Computed values

crystal, symmetry, system, functional, result, observed
CaIr2P2, I4/mmm, spin-restricted, r2SCAN meta-GGA, volume 16 Å³ per atom, CaIr2P2 (P3221): volume = 17.74 Å³/atom (diffraction)
K3Nb3Si2O13, P31c, -, r2SCAN+rVV10, density 3.88 g/cm³; energy above competing phases -9 meV/atom; cohesive energy 6.23 eV/atom, -